First-principles data

crystal	symmetry	system	theory	remark	result	expt.
hexagonal cobalt platinum nickel phosphide (Co2PtNiP2)	#189	-	GGA-PBE	-	enthalpy of formation -0.3 eV atom⁻¹	-
tetragonal tungsten trioxide	#129	uniaxial strain ∥ [110]: +2%	PET-MAD-S 1.6 (machine-learned potential)	-	V/N 14 Å3/atom	unstrained WO3 (P4/nmm): volume 13.83 Å³/atom (diffraction)
rhodochrosite (manganese carbonate)	-	-	r²SCAN	-	unit-cell edge length a 4.775 angstrom; cell length c 15.51 angstrom; theoretical density 3.739 g/cm^3; average nearest-neighbor distance 1.470 angstrom; shortest bond length from O to its first coordination sphere 1.292 angstrom; distance from O to its farthest first-shell neighbor 1.292 angstrom	a = 4.769, c = 15.654 Å (rhodochrosite, natural crystal, about 91 mol% MnCO3 with Fe, Mg, Ca), density 3.6 g/cm³ (rhodochrosite)
monoclinic CdZn2SSe2	#8	uniaxial strain ∥ [100]: -1%	GGA-PBE	-	elastic strain energy 0.653 meV per atom; uniaxial tensile stress (negative in compression) -0.798 GPa	-
SnSi2	P3m1	-	PBE+rVV10L	-	V/N 25 Å3/atom	-
bismuth phosphide	-	freestanding sheet	HSE06@PBE	doubtful: the step to a band edge, which was taken from another method's bands, may not hold here	EA 3.6 eV	-
monoclinic gallium selenide	#12	-	optB88-vdW	-	frequency of the lowest Γ-point optical mode (negative values denote imaginary frequencies) 102.5 cm⁻¹	-
hexagonal calcium manganese nitride (Ca6MnN5)	#193	FM spin arrangement	HSE	-	computed band-gap energy 2.2 eV	-
cubic scandium aluminum nitride (Sc3AlN4)	#215	under uniaxial strain of +1.5% in the [110] direction, other dimensions fixed	B3LYP	-	computed lowest direct bandgap 4.050 eV	-
tetragonal zirconium titanium nitride (Zr2TiN3)	#139	-	GGA-PBE	doubtful: it includes the strain energy of another functional's geometry	enthalpy of formation -1.7 eV atom⁻¹	-
CdHgS2	P-4m2	+2% uniaxial strain along [110], other dimensions held	GGA-PBEsol	without LO-TO splitting	highest phonon wavenumber at q = 0 (without LO–TO splitting) 270 cm⁻¹	-
SnMoS4	P-6m2	-	PBE+D3(BJ)	doubtful: the cell is unstable against strain in DFT	elastic stiffness constant C11 183.9 GPa; elastic stiffness constant C12 57.35 GPa; elastic stiffness constant C13 9.56 GPa; elastic stiffness constant C33 50.35 GPa; elastic stiffness constant C44 -11.80 GPa	-
spinel silicon nitride	-	-	r²SCAN	-	unit-cell edge length a 7.731 angstrom; theoretical density 4.033 g/cm^3; average nearest-neighbor distance 1.803 angstrom	a = 7.8 Å (γ, powder, X-ray diffraction), density 4 g/cm³ (γ)
trigonal germanium carbide	#156	-	r²SCAN	-	frequency of the lowest Γ-point optical mode (negative values denote imaginary frequencies) 106.2 cm⁻¹	-
tetragonal SrHg2PAs	#99	-	TPSS	doubtful: it includes the strain energy of another functional's geometry	enthalpy of formation -0.3 eV atom⁻¹	-
α-cristobalite SiO2	P41212	+1% biaxial strain in the (100) plane	GGA-PBEsol	-	frequency of the lowest Γ-point optical mode (negative values denote imaginary frequencies) 34.79 cm⁻¹; mean electronic dielectric constant ε∞ 2.228	unstrained SiO2 (P43212): electronic permittivity 2.211 (in the basal plane)